At the r2SCAN level, Li2Rh3As (No. 164) shows an average volume per atom of 12 A^3/atom.
According to r2SCAN+rVV10, GaSb3O6 (No. 14) has an average volume per atom of 15 A^3/atom.
At the rev-vdW-DF2 level, BaPt(CN)4 (No. 124) shows an average volume per atom of 21 A^3/atom.
At the r2SCAN level, Ti2H3Se (No. 164) shows an average volume per atom of 11 A^3/atom.
According to r2SCAN, Al3O3(PO4) (No. 160) has an average volume per atom of 10 A^3/atom.
At the r2SCAN+rVV10 level, Mg2InPSe2 (No. 156) shows an average volume per atom of 26 A^3/atom.
At the r2SCAN+rVV10 level, Ca2LaY5Te8 (R-3m) shows an average volume per atom of 30 A^3/atom.
Measurements on P4Se5 (Pna21) find a volume of 26.48 Å³/atom (diffraction). According to HSE06+D3, P4Se5 (Pna21) has an average volume per atom of 25 A^3/atom.
According to PBEsol, Ru6Ag6ZnAlGe2Si2 (No. 99) has an average volume per atom of 14 A^3/atom.
At the r2SCAN level, TaV2O4F2 (P42/mnm) shows an average volume per atom of 11 A^3/atom.
According to r2SCAN+rVV10, MgGa2Se2Br2 (No. 166) has an average volume per atom of 25 A^3/atom.
When Th3N4 (R-3m) is measured, the volume is 16.94 Å³/atom (diffraction). At the r2SCAN+rVV10 level, Th3N4 (thorium(IV) nitride) (No. 220) shows an average volume per atom of 16 A^3/atom.
According to PBEsol, SrLa2B15H2 (No. 139) has an average volume per atom of 10 A^3/atom.
According to HSE06+D3, CeOCl2 (P63/mmc) has an average volume per atom of 20 A^3/atom.
According to PBE0, SrCd3O4 (No. 167) has an average volume per atom of 14 A^3/atom.
At the r2SCAN+rVV10 level, LaPrTe2 (No. 166) shows an average volume per atom of 33 A^3/atom.
At the r2SCAN level, Cu2SiTe2Se (Cmc21) shows an average volume per atom of 24 A^3/atom.
At the r2SCAN+rVV10 level, LiPtH (P-6m2) shows an average volume per atom of 11 A^3/atom.
According to r2SCAN, V7Fe9Sb8 (No. 216) has an average volume per atom of 17 A^3/atom.
As measured, Ni2Si (P63/mmc) has a volume of 10.22 Å³/atom (diffraction). At the r2SCAN level, Ni2Si (P-62m) shows an average volume per atom of 11 A^3/atom.
At the r2SCAN level, TiSnF6 (P1) shows an average volume per atom of 15 A^3/atom.
At the HSE06 level, cubic perovskite CsVF3 shows an average volume per atom of 16 A^3/atom.
According to HSE06, Li2GaGeO3N (No. 40) has an average volume per atom of 11 A^3/atom.
At the r2SCAN level, CsCuPTeSe2 (No. 14) shows an average volume per atom of 31 A^3/atom.
In the lab, SiO2 (P42/mnm) shows a volume of 7.75 Å³/atom (diffraction). According to r2SCAN, stishovite (silica) has an average volume per atom of 8 A^3/atom.
At the r2SCAN level, SrBi2S4 (Pnma) (no spin) shows an average volume per atom of 28 A^3/atom.
According to r2SCAN+rVV10, ZnSb2 (Pna21) has an average volume per atom of 31 A^3/atom.
At the HSE06 level, CaTaSbO6 (No. 149) shows an average volume per atom of 13 A^3/atom.
At the r2SCAN level, Nb3Mo2B12 (No. 166) shows an average volume per atom of 9 A^3/atom.
According to r2SCAN, LaGaO (No. 129) has an average volume per atom of 22 A^3/atom.
In the lab, SbOF (Pnma) shows a volume of 16.62 Å³/atom (diffraction). At the r2SCAN+D4 level, SbOF (P212121) shows an average volume per atom of 17 A^3/atom.
At the r2SCAN+rVV10 level, LaRu3C (Pm-3m) shows an average volume per atom of 15 A^3/atom.